{"compound": "hexagonal scandium aluminum nitride ScAlN2", "space_group": "No. 187", "method": "DFT (PBE)", "length of lattice vector a [Å]": 3.541, "length of lattice vector c [Å]": 4.376, "theoretical density [g/cm^3]": 3.492, "average nearest-neighbour interatomic distance [Å]": 2.045}
{"compound": "HfSnO4", "space_group": "Cmmm", "system": "+2.4% uniaxial strain along [100]", "method": "PET-OMAD-S (machine-learned potential)", "lowest zone-center optical phonon frequency (negative if imaginary) [1/cm]": 80.65}
{"compound": "monoclinic gallium aluminum nitride GaAl2N3", "space_group": "No. 8", "system": "Cm configuration, 50% heteroatomic pairs", "method": "DFT (PBEsol)", "V/N [Å^3/atom]": 10.8}
{"compound": "CdCl2", "system": "sheet", "method": "revPBE+D3(BJ)", "conduction band minimum below the vacuum level [eV]": 3.88}
{"compound": "ScB5N6", "space_group": "R32", "method": "PBE+D3(BJ)", "V/N [Å^3/atom]": 9.5}
{"compound": "trigonal Ga8Te2Se3S3", "space_group": "No. 156", "method": "PBE0", "calculated band gap [eV]": 1.70}
{"compound": "monoclinic hafnium vanadium oxide HfVO4", "space_group": "No. 7", "method": "DFT (PBEsol)", "length of lattice vector a [Å]": 5.522, "cell length b [Å]": 4.691, "length of lattice vector c [Å]": 5.541, "theoretical density [g/cm^3]": 7.399, "average nearest-neighbour interatomic distance [Å]": 1.937, "angle β between the conventional lattice vectors a and c [degrees]": 113.4}
{"compound": "tetragonal barium scandium tantalum oxide Ba2ScTaO6", "space_group": "No. 123", "method": "MACE-MPA-0 (machine-learned potential)", "K0 [GPa]": 147}
{"compound": "MgNiFe4O8", "space_group": "F-43m", "method": "rigid-ion Morse (force field)", "remark": "without LO-TO splitting", "highest-frequency Γ mode without LO–TO splitting [1/cm]": 850}
{"compound": "trigonal PbZnSSe", "space_group": "No. 156", "system": "at 4 GPa", "method": "DFT (PBE)", "hole effective mass mh* harmonically averaged over directions [mₑ]": 0.659}
{"compound": "monoclinic SiGe2N4", "space_group": "No. 11", "system": "ε_biax = +1.5% in the (001) plane, all other strains zero", "method": "HSE06@PBE", "calculated smallest direct gap [eV]": 4.200}
{"compound": "orthorhombic Ti2VMn2Zn3 intermetallic", "space_group": "No. 38", "system": "under biaxial strain of +3% in the (001) plane", "method": "revPBE", "remark": "doubtful", "electronic density of states near the Fermi level (within about 0.2 eV) [states/eV per atom]": 0.718, "near-EF spin polarization [%]": 18.58, "maximum spin magnetic moment on a single atom [μ_B]": 2.542}
{"compound": "monoclinic ruthenium oxide RuO4", "space_group": "No. 15", "method": "r2SCAN+D3(BJ)", "V/N [Å^3/atom]": 14.6}
{"compound": "lead oxide PbO", "system": "free-standing 2D crystal, -1% in-plane biaxial strain", "method": "DFT (PBE)", "ionisation energy [eV]": 4.57}
{"compound": "delta-NbN", "method": "DFT (PBE)", "theoretical density [g/cm^3]": 8.202, "average nearest-neighbour interatomic distance [Å]": 2.212, "length of lattice vector a [Å]": 4.424, "smallest separation between any niobium atom and another atom [Å]": 2.212, "measured": "density = 8.47 g/cm³ (δ, cubic, B1 (rock-salt), calculated from X-ray lattice constants), a = 4.388 Å (δ, NaCl type, N-deficient, NbN0.88-NbN0.98)"}
{"compound": "BaY2CoO5", "space_group": "Immm", "method": "DFT (PBEsol)", "net spin moment [μB per atom]": 0.25}
{"compound": "MnB4", "space_group": "Pnnm", "system": "spins alternating (110) planes", "method": "DFT (PBE)", "electronic density of states near the Fermi level (within about 0.4 eV) [states/eV per atom]": 0.198, "maximum spin magnetic moment on a single atom [μ_B]": 0.644, "energy relative to the FM-initialized state [meV per Mn atom]": -5.88}
{"compound": "cubic magnesium vanadium oxide Mg3VO4", "space_group": "No. 221", "method": "r2SCAN meta-GGA", "V/N [Å^3/atom]": 9.5}
{"compound": "cubic magnesium cobalt titanium oxide MgCo3Ti4O12", "space_group": "No. 204", "method": "PBE+U", "net spin moment [μB per atom]": 0.45}
{"compound": "scheelite-type NaReO4", "method": "PBEsol+U", "V/N [Å^3/atom]": 13.6}
{"compound": "CaCo4O8", "space_group": "R-3m", "system": "+1% uniaxial strain along [0001]", "method": "DFT (PBEsol)", "remark": "doubtful: the average over energy may be far from the value at the Fermi level itself, and can even change the other way", "near-EF spin polarization [%]": -62.25}
{"compound": "tetragonal In6GaP5As2", "space_group": "No. 107", "system": "under biaxial strain of +2.4% in the (001) plane", "method": "r2SCAN meta-GGA", "energy relative to the unstrained structure [meV/atom]": 8.000, "average of the two in-plane principal stresses (tension taken as positive) [GPa]": 2.732}
{"compound": "PbSi7C4Ge4", "space_group": "P3m1", "method": "DFT (PBEsol)", "electronic density of states near the Fermi level (within about 0.4 eV) [states/eV per atom]": 0.257}
{"compound": "tetragonal MnFe3Pd2Pt2 intermetallic", "space_group": "No. 99", "method": "DFT (PBE)", "V/N [Å^3/atom]": 14.2}
{"compound": "rhombohedral manganese titanium tin oxide MnTi2SnO6", "space_group": "No. 146", "method": "DFT (PBEsol)", "heat of formation [eV atom⁻¹]": -2.29}
{"compound": "orthorhombic TiSO5", "space_group": "No. 62", "method": "DFT-LDA", "remark": "doubtful: it includes the strain energy of another functional's geometry", "heat of formation [eV atom⁻¹]": -2.43, "measured": "TiSO5 (phase not stated): formation enthalpy = -1637 kJ/mol (298 K)"}
{"compound": "molybdenum telluride MoTe2", "system": "free-standing 2D crystal, +1.2% in-plane biaxial strain", "method": "Stillinger-Weber (force field)", "energy relative to the unstrained structure [meV/atom]": 3.358, "avg. in-plane σ2D (tension > 0) [N/m]": 1.199}
{"compound": "monoclinic RhCo6Ni intermetallic", "space_group": "No. 6", "method": "DFT (PBEsol)", "theoretical density [g/cm^3]": 9.815, "average nearest-neighbour interatomic distance [Å]": 2.445, "length of lattice vector a [Å]": 4.300, "cell length b [Å]": 2.503, "length of lattice vector c [Å]": 8.231, "angle β between the conventional lattice vectors a and c [degrees]": 100.3}
{"compound": "orthorhombic Mo9Os4Co2 intermetallic", "space_group": "No. 35", "method": "DFT (PBE)", "net spin moment [μB per atom]": 0.00}
{"compound": "PbWO4", "space_group": "I41/amd", "method": "HSE06@PBE", "calculated band gap [eV]": 5.06, "measured": "PbWO4 (I41/a): optical gap = 3.8 eV (Urbach fit of room-temperature absorption edge)"}
{"compound": "defect chalcopyrite CdIn2Se4", "space_group": "No. 82", "method": "DFT (PBE)", "me* [mₑ]": 0.12, "measured": "CdIn2Se4 (phase not stated): electron mass = 0.15 m_e"}
{"compound": "rhombohedral indium aluminum antimonide InAlSb2", "space_group": "No. 160", "system": "uniaxial [0001] strain of -2%", "method": "DFT (PBE)", "me* [mₑ]": 0.03}